* intermetallic Ti3Ag (space group Pm-3m): PBE volume 17 Å³ per atom; vs measured: Ti3Ag (P4/mmm): volume = 17.31 Å³/atom (diffraction)
* CsSbF6 (space group R-3): PET-OMAD-S (machine-learned potential) lowest optical phonon at the zone centre (negative if imaginary) 38.98 cm⁻¹